First-principles data

According to r2SCAN, orthorhombic TaIrSi (space group Pnma, no. 62) has a density of 15.14 g/cm³, a mean distance to the nearest neighbour of 2.482 Å, a lattice constant a of 6.400 Å, a lattice constant b of 3.780 Å, a lattice constant c of 7.274 Å and a mean distance from the Ta site to its 15 nearest neighbours of 2.949 Å. Measurements on TaIrSi (Pnma) find a = 6.381, b = 3.787, c = 7.268 Å (diffraction, on the paper's own axes).
At the PBEsol level, rhombohedral Zr3CrN4 (space group R-3m, no. 166) shows a density of 7.264 g/cm³, a mean distance to the nearest neighbour of 2.200 Å, a lattice constant a of 3.179 Å, a lattice constant c of 29.91 Å and a mean distance from the Zr site to its 6 nearest neighbours of 2.257 Å.
According to r2SCAN, YGa3 (space group Pm-3m) has a density of 6.471 g/cm³, a mean distance to the nearest neighbour of 3.002 Å, a lattice constant a of 4.245 Å and a mean distance from the Ga site to its 12 nearest neighbours of 3.002 Å.
At the r2SCAN level, cubic Cu3SbTe4 (space group P-43m, no. 215) shows a density of 6.115 g/cm³, a mean distance to the nearest neighbour of 2.599 Å, a lattice constant a of 6.068 Å and a mean distance from the Sb site to its 4 nearest neighbours of 2.844 Å.
At the PBEsol level, UAsS (space group I4/mmm) shows a density of 10.02 g/cm³, a mean distance to the nearest neighbour of 2.712 Å, a lattice constant a of 3.817 Å, a lattice constant c of 15.70 Å and a mean distance from the S site to its 5 nearest neighbours of 2.752 Å. In experiments on UAsS (PbFCl type, P4/nmm), the density is 9.326 g/cm³ (X-ray diffraction).
According to r2SCAN, orthorhombic In3BAs4 (space group Amm2, no. 38) has a density of 5.543 g/cm³, a mean distance to the nearest neighbour of 2.370 Å, a lattice constant a of 4.095 Å, a lattice constant b of 8.189 Å, a lattice constant c of 11.70 Å and a mean distance from the As site to its first shell of neighbours of 2.402 Å.
According to r2SCAN, MgSiCo2 (space group Fm-3m) has a density of 6.322 g/cm³, a mean distance to the nearest neighbour of 2.440 Å, a lattice constant a of 5.635 Å and a mean distance from the Si site to its 8 nearest neighbours of 2.440 Å.
At the r2SCAN+D3(BJ) level, hexagonal SnS2 (space group P-6m2, no. 187) shows a density of 4.301 g/cm³, a mean distance to the nearest neighbour of 2.609 Å, a lattice constant a of 3.570 Å, a lattice constant c of 19.18 Å and a mean distance from the Sn site to its 6 nearest neighbours of 2.609 Å. Measurements on SnS2 (hexagonal, P-3m1) find a density of 4.5 g/cm³.
According to r2SCAN, trigonal BaRhSeO6 (space group P312, no. 149) has a density of 5.347 g/cm³, a mean distance to the nearest neighbour of 1.935 Å, a lattice constant a of 5.071 Å, a lattice constant c of 5.789 Å and a mean distance from the Se site to its 6 nearest neighbours of 1.823 Å.
According to r2SCAN, trigonal TaTiPtAl3 (space group P-3m1, no. 164) (P-3m1 order with 25% unlike pairs) has a density of 9.049 g/cm³ and a mean distance to the nearest neighbour of 2.634 Å.
According to r2SCAN, tetragonal Ti2MnIr2PdSn2 (space group P-4m2, no. 115) has a density of 11.73 g/cm³, a mean distance to the nearest neighbour of 2.699 Å, a lattice constant a of 4.203 Å, a lattice constant c of 7.044 Å and a mean distance from the Sn site to its 14 nearest neighbours of 2.920 Å.
According to PBEsol, monoclinic Sc8VCu2 (space group C2/m, no. 12) has a density of 4.020 g/cm³, a mean distance to the nearest neighbour of 2.631 Å, a lattice constant a of 15.78 Å, a lattice constant b of 4.725 Å, a lattice constant c of 6.312 Å and a β of the conventional cell of 109.3 °.
At the r2SCAN level, rhombohedral Ti3FeS6 (space group R-3, no. 148) shows a density of 3.962 g/cm³, a mean distance to the nearest neighbour of 2.348 Å, a lattice constant a of 5.845 Å, a lattice constant c of 16.66 Å and a mean distance from the Fe site to its 6 nearest neighbours of 2.313 Å.
According to r2SCAN, rhombohedral CaAu4P2 (space group R-3m, no. 166) has a density of 11.07 g/cm³, a mean distance to the nearest neighbour of 2.625 Å, a lattice constant a of 4.423 Å, a lattice constant c of 23.63 Å and a mean distance from the Au site to its first shell of neighbours of 2.848 Å.
At the r2SCAN level, monoclinic ordered HgSnS0.5Te1.25Se0.25 (space group P2/m, no. 10) shows a density of 7.766 g/cm³, a mean distance to the nearest neighbour of 2.965 Å, a lattice constant a of 7.390 Å, a lattice constant b of 4.284 Å, a lattice constant c of 14.14 Å and a β of the conventional cell of 100.5 °.
According to r2SCAN, hexagonal HfAuB4 (space group P6/mmm, no. 191) has a density of 11.08 g/cm³, a mean distance to the nearest neighbour of 2.063 Å, a lattice constant a of 3.109 Å, a lattice constant c of 7.498 Å and a mean distance from the Hf site to its 12 nearest neighbours of 2.467 Å.
According to rVV10, rhombohedral LaOF (space group R-3m, no. 166) has a density of 5.922 g/cm³, a mean distance to the nearest neighbour of 2.491 Å, a lattice constant a of 4.076 Å, a lattice constant c of 20.34 Å and a mean distance from the La site to its 8 nearest neighbours of 2.519 Å. Experimentally, it has a = 4.052, c = 20.211 Å (powder X-ray diffraction). Experimentally, LaOF (phase not stated) has a density of 6.02 g/cm³.
According to PBEsol, monoclinic CsRuO3 (space group P21/c, no. 14) (remark: not the ground state) has a density of 4.621 g/cm³, a mean distance to the nearest neighbour of 2.043 Å, a lattice constant a of 6.385 Å, a lattice constant b of 5.544 Å, a lattice constant c of 12.75 Å and a β of the conventional cell of 116.1 °.
According to PBEsol, monoclinic Mn2Ag2AsS6 (space group C2/m, no. 12) (spins alternating (001) planes) has a density of 4.692 g/cm³ and a mean distance to the nearest neighbour of 2.290 Å.
According to r2SCAN+rVV10, monoclinic CoTeBr (space group P21/m, no. 11) has a density of 6.374 g/cm³, a mean distance to the nearest neighbour of 2.499 Å, a lattice constant a of 5.985 Å, a lattice constant b of 3.601 Å, a lattice constant c of 6.441 Å and a β of the conventional cell of 90.71 °.
According to r2SCAN, tetragonal WMnFeGa (space group P4222, no. 93) has a density of 12.09 g/cm³, a mean distance to the nearest neighbour of 2.522 Å, a lattice constant a of 5.855 Å and a lattice constant c of 5.838 Å.
At the HSE06 level, monoclinic BaSr2O3 (space group C2/m, no. 12) shows a density of 5.413 g/cm³, a mean distance to the nearest neighbour of 2.595 Å, a lattice constant a of 6.469 Å, a lattice constant b of 11.21 Å, a lattice constant c of 6.470 Å and a β of the conventional cell of 109.5 °.
According to r2SCAN, Ti3Te (space group Pm-3n) (+2% uniaxial strain along [001]) has a density of 6.416 g/cm³, a mean distance to the nearest neighbour of 2.658 Å, a shortest distance from Te to its first shell of neighbours of 2.887 Å, a longest distance from Te to its first shell of neighbours of 2.934 Å and a mean transverse strain of -0.502 %.
At the r2SCAN level, tetragonal TiRu2RhAl2 (space group P4mm, no. 99) shows a density of 8.220 g/cm³, a mean distance to the nearest neighbour of 2.586 Å, a lattice constant a of 3.024 Å, a lattice constant c of 8.988 Å and a mean distance from the Ti site to its 14 nearest neighbours of 2.801 Å.
According to PBEsol, orthorhombic NiAl2Cu3 (space group Pmmm, no. 47) has a density of 7.030 g/cm³, a mean distance to the nearest neighbour of 2.486 Å, a lattice constant a of 2.908 Å, a lattice constant b of 2.929 Å, a lattice constant c of 8.412 Å and a mean distance from the Al site to its 12 nearest neighbours of 2.620 Å.
According to PBEsol, AsSbSTe2 (space group Cm) has a density of 6.057 g/cm³, a mean distance to the nearest neighbour of 2.669 Å, a lattice constant a of 17.98 Å, a lattice constant b of 4.037 Å, a lattice constant c of 7.383 Å and a β of the conventional cell of 98.04 °.
At the r2SCAN level, hexagonal MoPt3 (space group P63/mmc, no. 194) shows a density of 18.55 g/cm³, a mean distance to the nearest neighbour of 2.707 Å, a lattice constant a of 5.526 Å, a lattice constant c of 4.613 Å and a shortest distance from Pt to another atom of 2.688 Å.
According to r2SCAN, Ti4AlC2S (space group P-6m2) has a density of 4.310 g/cm³, a mean distance to the nearest neighbour of 2.270 Å, a lattice constant a of 3.132 Å, a lattice constant c of 12.45 Å and a mean distance from the S site to its 6 nearest neighbours of 2.488 Å.
According to r2SCAN, monoclinic MgAg5 (space group C2/m, no. 12) has a density of 8.971 g/cm³, a mean distance to the nearest neighbour of 2.893 Å, a lattice constant a of 9.182 Å, a lattice constant b of 4.141 Å, a lattice constant c of 5.789 Å and a β of the conventional cell of 108.6 °.
According to r2SCAN+D3(BJ), triclinic ordered SnPtS3Te0.5Se0.5 (space group P1, no. 1) has a density of 6.408 g/cm³, a mean distance to the nearest neighbour of 2.454 Å, a lattice constant a of 6.634 Å, a lattice constant b of 6.895 Å, a lattice constant c of 7.349 Å and a mean distance from the Sn site to its first shell of neighbours of 2.584 Å.
According to HSE06, monoclinic PbCd3S4 (space group Cm, no. 8) has a density of 5.085 g/cm³, a mean distance to the nearest neighbour of 2.575 Å, a lattice constant a of 14.33 Å, a lattice constant b of 8.397 Å, a lattice constant c of 9.910 Å and a β of the conventional cell of 132.5 °.
According to HSE06, tetragonal NaLi2AgI4 (space group I-4, no. 82) has a density of 3.725 g/cm³ and a mean distance to the nearest neighbour of 2.822 Å.